| formula | space group | system | method | result | measured |
|---|---|---|---|---|---|
| Al2AgTa | P4/mmm, no. 123 | - | PBEsol | resistivity times mean free path, ρλ (in the basal plane) 16.35 10⁻¹⁶ Ω m²; resistivity times mean free path, ρλ (along c) 18.72 10⁻¹⁶ Ω m²; Poisson's ratio (Hill average) 0.330; longitudinal speed of sound in a polycrystal 4.810 km/s; transverse speed of sound in a polycrystal 2.425 km/s; elastic Debye temperature 320.3 K | - |
| Y2HfP3 | I4/mmm | - | PBEsol | resistivity times mean free path, ρλ (in the basal plane) 19.62 10⁻¹⁶ Ω m²; resistivity times mean free path, ρλ (along c) 19.49 10⁻¹⁶ Ω m²; Poisson's ratio (Hill average) 0.226; longitudinal speed of sound in a polycrystal 5.824 km/s; transverse speed of sound in a polycrystal 3.466 km/s; elastic Debye temperature 419.4 K | - |
| Ti2CGe | R3m | - | PBEsol | resistivity times mean free path, ρλ (in the basal plane) 9.999 10⁻¹⁶ Ω m²; resistivity times mean free path, ρλ (along c) 19.33 10⁻¹⁶ Ω m² | - |
| SnHf3 | Pm-3m, no. 221 | - | r2SCAN | resistivity times mean free path, ρλ (in the basal plane) 16.46 10⁻¹⁶ Ω m²; resistivity times mean free path, ρλ (along c) 16.29 10⁻¹⁶ Ω m² | - |
| MoAs | P-6m2, no. 187 | -3% strain along [0001], no Poisson relaxation | optB86b-vdW | resistivity times mean free path, ρλ (in the basal plane) 13.42 10⁻¹⁶ Ω m²; resistivity times mean free path, ρλ (along c) 9.956 10⁻¹⁶ Ω m²; energy relative to the unstrained cell 19.52 meV/atom; uniaxial stress, positive in tension -13.15 GPa | - |
| Cu3InY2 | P4mm, no. 99 | - | PBEsol | resistivity times mean free path, ρλ (in the basal plane) 11.91 10⁻¹⁶ Ω m²; resistivity times mean free path, ρλ (along c) 26.15 10⁻¹⁶ Ω m²; Poisson's ratio (Hill average) 0.298; longitudinal speed of sound in a polycrystal 4.285 km/s; transverse speed of sound in a polycrystal 2.297 km/s; elastic Debye temperature 287.7 K | - |
| ZnInZr2 | P4/mmm, no. 123 | - | r2SCAN | resistivity times mean free path, ρλ (in the basal plane) 11.95 10⁻¹⁶ Ω m² | - |
| IrW | P4/mmm, no. 123 | - | r2SCAN | resistivity times mean free path, ρλ (in the basal plane) 7.577 10⁻¹⁶ Ω m²; resistivity times mean free path, ρλ (along c) 10.17 10⁻¹⁶ Ω m² | - |
| Sn2Au2InAg | R3m, no. 160 | - | PBEsol | resistivity times mean free path, ρλ (in the basal plane) 13.50 10⁻¹⁶ Ω m²; resistivity times mean free path, ρλ (along c) 14.72 10⁻¹⁶ Ω m²; Poisson's ratio (Hill average) 0.423; longitudinal speed of sound in a polycrystal 3.095 km/s; transverse speed of sound in a polycrystal 1.127 km/s; elastic Debye temperature 134.4 K | - |
| MgCaBa | I4mm, no. 107 | same cell size and shape as BaCaZn | r2SCAN | resistivity times mean free path, ρλ (in the basal plane) 18.13 10⁻¹⁶ Ω m²; resistivity times mean free path, ρλ (along c) 18.17 10⁻¹⁶ Ω m² | - |
| PtIr2Zr | P4/mmm, no. 123 | - | r2SCAN | resistivity times mean free path, ρλ (in the basal plane) 10.30 10⁻¹⁶ Ω m²; resistivity times mean free path, ρλ (along c) 12.88 10⁻¹⁶ Ω m² | - |
| Mo3VTa2 | P4/mmm, no. 123 | - | PBEsol | resistivity times mean free path, ρλ (in the basal plane) 6.431 10⁻¹⁶ Ω m²; resistivity times mean free path, ρλ (along c) 7.435 10⁻¹⁶ Ω m²; Poisson's ratio (Hill average) 0.358; longitudinal speed of sound in a polycrystal 5.276 km/s; transverse speed of sound in a polycrystal 2.481 km/s; elastic Debye temperature 332.9 K | - |
| Ba2SiAl | R3m, no. 160 | same cell size and shape as Ba2GaAl | PBEsol | resistivity times mean free path, ρλ (in the basal plane) 14.14 10⁻¹⁶ Ω m²; resistivity times mean free path, ρλ (along c) 40.06 10⁻¹⁶ Ω m² | - |
| ZrCuAg2 | I4/mmm | - | r2SCAN | resistivity times mean free path, ρλ (in the basal plane) 10.88 10⁻¹⁶ Ω m²; resistivity times mean free path, ρλ (along c) 24.62 10⁻¹⁶ Ω m² | - |
| Ga2Cu2ZrY | P-6m2, no. 187 | - | PBEsol | resistivity times mean free path, ρλ (in the basal plane) 16.68 10⁻¹⁶ Ω m²; resistivity times mean free path, ρλ (along c) 13.14 10⁻¹⁶ Ω m²; Poisson's ratio (Hill average) 0.267; longitudinal speed of sound in a polycrystal 5.079 km/s; transverse speed of sound in a polycrystal 2.864 km/s; elastic Debye temperature 366.0 K | - |
| Pd2LaSrAs2 | P-3m1, no. 164 | - | PBEsol | resistivity times mean free path, ρλ (in the basal plane) 17.81 10⁻¹⁶ Ω m²; resistivity times mean free path, ρλ (along c) 912.9 10⁻¹⁶ Ω m²; Poisson's ratio (Hill average) 0.319; longitudinal speed of sound in a polycrystal 4.228 km/s; transverse speed of sound in a polycrystal 2.179 km/s; elastic Debye temperature 257.9 K | - |
| SnBa4P | P4/mmm, no. 123 | - | PBEsol | resistivity times mean free path, ρλ (in the basal plane) 38.73 10⁻¹⁶ Ω m²; resistivity times mean free path, ρλ (along c) 37.89 10⁻¹⁶ Ω m²; Poisson's ratio (Hill average) 0.327; longitudinal speed of sound in a polycrystal 2.869 km/s; transverse speed of sound in a polycrystal 1.456 km/s; elastic Debye temperature 141.0 K | - |
| Pd5In | P-6m2 | - | PBEsol | resistivity times mean free path, ρλ (in the basal plane) 8.659 10⁻¹⁶ Ω m²; resistivity times mean free path, ρλ (along c) 16.05 10⁻¹⁶ Ω m²; Poisson's ratio (Hill average) 0.401; longitudinal speed of sound in a polycrystal 4.329 km/s; transverse speed of sound in a polycrystal 1.761 km/s; elastic Debye temperature 237.7 K | - |
| Ta2AlC | R3m | on the lattice of V2AlC | PBEsol | resistivity times mean free path, ρλ (in the basal plane) 9.152 10⁻¹⁶ Ω m²; resistivity times mean free path, ρλ (along c) 44.16 10⁻¹⁶ Ω m² | - |
| W | - | uniaxial strain ∥ [111]: +1% | TM | resistivity times mean free path, ρλ (in the basal plane) 8.887 10⁻¹⁶ Ω m²; resistivity times mean free path, ρλ (along c) 8.995 10⁻¹⁶ Ω m²; energy relative to the unstrained cell 1.502 meV/atom; uniaxial stress, positive in tension 3.474 GPa | - |
| fcc Ir | Fm-3m | -1.6% biaxial strain in the (111) plane | r2SCAN | resistivity times mean free path, ρλ (in the basal plane) 3.728 10⁻¹⁶ Ω m²; resistivity times mean free path, ρλ (along c) 3.550 10⁻¹⁶ Ω m²; energy relative to the unstrained cell 19.59 meV/atom; mean in-plane stress, positive in tension -14.44 GPa | - |
| PdScSi | P-6m2, no. 187 | - | PBEsol | resistivity times mean free path, ρλ (in the basal plane) 23.65 10⁻¹⁶ Ω m²; resistivity times mean free path, ρλ (along c) 11.99 10⁻¹⁶ Ω m²; Poisson's ratio (Hill average) 0.296; longitudinal speed of sound in a polycrystal 5.953 km/s; transverse speed of sound in a polycrystal 3.202 km/s; elastic Debye temperature 421.0 K | PdScSi (orthorhombic TiNiSi type, Pnma): Debye temperature 354 K (calorimetric, heat capacity) |
| PdY2Te | R-3m, no. 166 | - | r2SCAN | resistivity times mean free path, ρλ (in the basal plane) 26.69 10⁻¹⁶ Ω m²; resistivity times mean free path, ρλ (along c) 20.45 10⁻¹⁶ Ω m² | - |
| MoGaSb | I4mm | on the lattice of MoAlSb | PBEsol | resistivity times mean free path, ρλ (in the basal plane) 72.33 10⁻¹⁶ Ω m²; resistivity times mean free path, ρλ (along c) 47.54 10⁻¹⁶ Ω m² | - |